First-principles data

According to LAK, potassium hexachlorotungstate(IV) [Fm3̄m] has an electronic DOS in a window of about ±0.2 eV centered on the Fermi energy of 1.198 states/eV per atom.
At the PBEsol level, SbIn [Pm-3m] (on the lattice of RhIn) (remark: doubtful) shows an electronic DOS in a window of about ±0.2 eV centered on the Fermi energy of 0.368 states/eV per atom.
According to PBE, Ta3HfC4 [P4/mmm] has an electronic DOS in a window of about ±0.2 eV centered on the Fermi energy of 0.307 states/eV per atom.
In experiments on Mo (Im-3m), the plasma energy is 7.46 eV (Drude fit by eye to infrared optical constants). In experiments on Mo (Im-3m), the product of resistivity and mean free path is 7.7 10⁻¹⁶ Ω m² (film, 295 K, by Fuchs' model, Fuchs-Sondheimer fit of resistivity against thickness). According to optB88-vdW, molybdenum has an electronic DOS in a window of about ±0.2 eV centered on the Fermi energy of 0.637 states/eV per atom, an avg. Fermi velocity vF of 8.017 10⁵ m/s, an unscreened plasma energy averaged over polarisation directions of 8.723 eV and a ρ × λ (directional average) of 5.851 10⁻¹⁶ Ω m².
At the LDA level, AgNi2Sn [Fm-3m] shows an electronic DOS in a window of about ±0.2 eV centered on the Fermi energy of 0.513 states/eV per atom, an avg. Fermi velocity vF of 6.715 10⁵ m/s, a G_VRH of 36.81 GPa, a Hill-averaged Young's modulus of 103.2 GPa, an elastic stiffness coefficient c11 of 187.3 GPa and an elastic stiffness coefficient c12 of 170.7 GPa.
According to PBE, Ir2CS [P63/mmc] has an electronic DOS in a window of about ±0.2 eV centered on the Fermi energy of 0.537 states/eV per atom.
According to PBE, titanium mononitride (P = 1.5 GPa) has an electronic DOS in a window of about ±0.2 eV centered on the Fermi energy of 0.424 states/eV per atom and an avg. Fermi velocity vF of 7.024 10⁵ m/s.
At the PBEsol level, B2 CuSc [Pm3̄m] shows an electronic DOS in a window of about ±0.2 eV centered on the Fermi energy of 0.669 states/eV per atom, an avg. Fermi velocity vF of 4.966 10⁵ m/s, a G_VRH of 43.64 GPa, a Hill-averaged Young's modulus of 114.0 GPa, an elastic stiffness coefficient c11 of 142.5 GPa and an elastic stiffness coefficient c12 of 76.14 GPa.
At the PBE level, NbSiAs [P4/nmm] (+1% (001) biaxial strain) shows an electronic DOS in a window of about ±0.2 eV centered on the Fermi energy of 0.259 states/eV per atom, a strain energy of 3.394 meV atom⁻¹ and a mean in-plane stress σ∥ (positive = tensile) of 3.146 GPa.
At the PBE level, TaWMo₂ [Fm3̄m] shows an electronic DOS in a window of about ±0.2 eV centered on the Fermi energy of 0.466 states/eV per atom.
At the PBE level, hcp magnesium metal [P6₃/mmc] (+4.5% (101̄0) biaxial strain) shows an electronic DOS in a window of about ±0.2 eV centered on the Fermi energy of 0.419 states/eV per atom, an avg. Fermi velocity vF of 10.11 10⁵ m/s, an unscreened plasma energy averaged over polarisation directions of 8.051 eV, a ρ × λ (directional average) of 9.388 10⁻¹⁶ Ω m² and a mean in-plane stress σ∥ (positive = tensile) of 2.320 GPa.
According to r2SCAN, Ge₂SiC [P4̄m2] (uniaxial [001] strain of -1%) has an electronic DOS in a window of about ±0.2 eV centered on the Fermi energy of 0.040 states/eV per atom, a strain energy of 0.998 meV atom⁻¹ and a uniaxial stress (+ tensile, − compressive) of -1.852 GPa.